At the G0W0+BSE level, a 2D form of 3R-InSe (1 monolayer) shows a binding energy of the lowest zero-momentum exciton of 0.515 eV.

According to r2SCAN, the Y<sub>3</sub>C(010) surface (Immm) (slab thickness = 7.4 Å) has an electron work function of 2.64 eV.

According to r2SCAN, Al<sub>8</sub>Ge (I4/mmm) has an a-axis length of 8.604 angstrom and a unit-cell parameter c of 3.909 angstrom.

At the PET-MAD-S 1.6 (machine-learned potential) level, Ag<sub>3</sub>PdAu<sub>2</sub>Sn<sub>8</sub> (Pm) shows a cell volume per atom of 23.5 Å³/atom.

At the PBEsol level, CsHgFCl<sub>2</sub> (P2<sub>1</sub>/m) shows an effective mass of electrons of 0.53 m_0.

At the BEEF-vdW level, a neutral Zr vacancy (site 1 of 2) in Zr<sub>4</sub>AsN<sub>2</sub>S (P-6m2) (supercell size: 32 atoms, reference: pure elements) (remark: doubtful: it includes the strain energy of another functional's geometry) shows a ΔE<sub>f</sub> of 1.73 eV.

At the PBEsol level, a neutral native Co interstitial in Sc<sub>3</sub>CoAl<sub>5</sub> (Amm2) (supercell size: 36 atoms, reference: pure elements) shows a ΔE<sub>f</sub> of 0.49 eV.

At the r2SCAN+D3(BJ) level, the MoAl<sub>2</sub>(001) surface (Cmcm) (slab thickness = 11.0 Å) shows an electron work function of 4.30 eV.

At the PET-OMAD-S+D3(BJ) (machine-learned potential) level, In<sub>4</sub>GaAl<sub>3</sub>Sb<sub>8</sub> (Cm) shows a polycrystalline shear modulus in the Voigt-Reuss-Hill approximation of 22.62 GPa, a Hill Young's modulus E<sub>H</sub> of 58.96 GPa, a Poisson's ratio (Voigt–Reuss–Hill average) of 0.304 and a theoretical Vickers hardness (H<sub>v</sub>, empirical model) of 3.415 GPa.

According to r2SCAN, Al on the Zn site in SrAu<sub>2</sub>ZnSn (I-4m2) (1 out of 5) has a N(E) within ~0.4 eV of E<sub>F</sub> of 0.422 states/eV per atom.

At the PET-OMat-S (machine-learned potential) level, the Cs<sub>2</sub>MnF<sub>2</sub>Cl<sub>4</sub>(100) surface (I4/mmm) (slab thickness = 10.3 Å) shows a surface formation energy of 0.09 J/m².

At the BLYP level, ZrTiO4 (I41md) shows a calculated E<sub>g</sub> of 2.38 eV. Measurements on ZrTiO4 (alloy, Pbcn) find a band gap of 3.65 eV (diffuse reflectance at room temperature).

According to LDA, Re on the Si site in tetragonal YSi<sub>2</sub> (1 out of 20) (remark: doubtful: it includes the strain energy of another functional's geometry) has an energy of substitution of 0.54 eV.

At the HSE06 level, the NbCo<sub>2</sub>Al<sub>3</sub>(110) surface (P4/mmm) (slab thickness = 6.0 Å) (remark: doubtful: it includes the strain energy of another functional's geometry) shows a surface formation energy of 2.37 J/m².

According to rSCAN, Cd<sub>6</sub>S<sub>2</sub>SeTe<sub>3</sub> (Cm) (remark: doubtful: it includes the strain energy of another functional's geometry) has an E<sub>f</sub> of -0.64 eV per atom.

At the PET-OMat-S (machine-learned potential) level, Y<sub>3</sub>Sc<sub>7</sub> (C2/m) shows a cell volume per atom of 26.9 Å³/atom.